Calculated properties

Within r2SCAN-L, AsTe in I4/mmm, #139 is found to have a calculated band gap of 0.00 eV. Within DFT (r2SCAN), anticotunnite lithium oxide ((001)-plane biaxial strain: +2.4%, cell clamped out of plane) is found to have a lowest optical phonon at the zone centre (negative if imaginary) of 153.1 cm⁻¹, a mean electronic relative permittivity of 2.878 and a long-wavelength refractive index (mean over directions) of 1.697. In experiments on unstrained Li2O (Fm-3m), the electronic permittivity is 2.68 (infrared reflectivity). In experiments on unstrained Li2O (cubic, Fm-3m), the refractive index is 1.644 (at 589 nm, 298 K). Within DFT (r2SCAN), TiIrRuCu in Pmmm, #47 is found to have a volume of 13.5 Å³ per atom. Ac4Se3STe2 in Cm, #8 was studied in hybrid DFT (HSE06), where its energy of mixing from Ac2S2Te and Ac2Se2Te in the P-3m1 structure equals 6.037 meV/atom and its hole mass (harmonic mean over directions) equals 0.439 m_e.